Computed values

vdW-DF3-opt2 gives orthorhombic Al₂Ba₂GeSiZn₄ (space group Amm2) an electronic DOS in a window of about ±0.2 eV centered on the Fermi energy of 0.370 states/eV per atom.
DFT (LDA) predicts that tetragonal Ag₈Mn (space group I4/mmm) (remark: not the ground state) has an electronic DOS in a window of about ±0.2 eV centered on the Fermi energy of 0.398 states/eV per atom, a spin polarisation near the Fermi level of -32.17 % and a largest on-site spin moment of 4.191 μB.
PET-OMat-S (machine-learned potential) gives trigonal BeHg₂STe₂ (space group P3m1) a volume per atom of 29.0 Å3/atom.
rigid-ion Morse (force field) gives MgSiO3 post-perovskite (space group Cmcm) a volume per atom of 8.7 Å3/atom. Experiment gives MgSiO3 (Pbca) a volume of 10.43 Å³/atom (diffraction).